DFT results

crystal; symmetry; case; theory; net spin moment [μB/atom]; measured
La2MnZnAs2S2; P-4m2; -0.5% isotropic strain within the (100) plane; PBEsol+SOC; 0.00; -
W2CrTe4Se2; P3m1; alternating spin-up and spin-down (0001) planes; rev-vdW-DF2; 0.00; -
FeCo7; Pmmm; -; PBEsol; 1.72; -
MnFe2Si; P4/mmm; -; PBEsol; 0.78; MnFe2Si (Fm-3m): saturation moment per atom 0.575 μB (saturation magnetization)
MnBeZn2S4; I-42m; -; HSE06; 0.62; -
KRhF6; R-3; +2% biaxial strain in the (10-10) plane; PBEsol; 0.25; -
FeAg3F7; Cmmm; -; AM05; 0.37; -
Mn6NiAl; Pm-3; -; LDA+SOC; 1.79; -
Co3Rh2PtNi2; Cm; -; HSEsol; 1.26; -
CrB-type MnB; -; +0.8% isotropic strain within the (010) plane; HSE06; 1.26; unstrained MnB (Cmcm): saturation moment per atom 0.77 μB (10 K, vibrating-sample magnetometry)
ZrRu2N; P4/nmm; constrained to the ZrNb2N lattice; PBEsol; 0.12; -
K2MnCl4Br2; I4/mmm; +2.4% strain applied along the [001] axis; WC; 0.33; -